Simulation summary

- Co4Ni4Ge3Si5 in Pm: MACE-MPA-0 (machine-learned potential) volume 12.4 Å^3/atom
- Pb3TiZr2O9 in Cmmm, #65, at 6 GPa: DFT (PBEsol) volume 13.1 Å^3/atom
- GaAl2PAs2 in P3m1, #156: TPSS volume 22.4 Å^3/atom
- lithium chromium titanium oxide (LiCrTiO4) in Imma, #74, +2.4% biaxial strain in the (010) plane: rigid-ion Morse (force field) volume 11.0 Å^3/atom
- AlB5P6 in Cm: SevenNet-l3i5 (machine-learned potential) volume 12.7 Å^3/atom
- ordered CdS0.5Se0.5 in R3m, #160: PET-OMat-S (machine-learned potential) volume 28.0 Å^3/atom
- SiC in Imm2, -4.5% biaxial strain in the (001) plane: DFT (PBEsol) volume 10.3 Å^3/atom; vs measured: unstrained SiC (R3m): volume = 10.35 Å³/atom (diffraction)
- MgZnO2 in P3m1, at 1.5 GPa: vdW-DF-cx volume 12.0 Å^3/atom
- InGaO3 in Cm, -1.6% biaxial strain in the (010) plane: DFT (PBEsol) volume 11.8 Å^3/atom; vs measured: unstrained InGaO3 (P63/mmc): volume = 11.42 Å³/atom (diffraction)
- MgRh2Al in Fm-3m, #225: MACE-MPA-0 (machine-learned potential) volume 14.3 Å^3/atom
- NaGa4 in I4/mmm: DFT (PBE) volume 21.1 Å^3/atom; vs measured: volume = 19.96 Å³/atom (diffraction)
- Ba2F2ClI in P4mm, #99, +0.5% uniaxial strain along [110]: DFT-LDA volume 24.5 Å^3/atom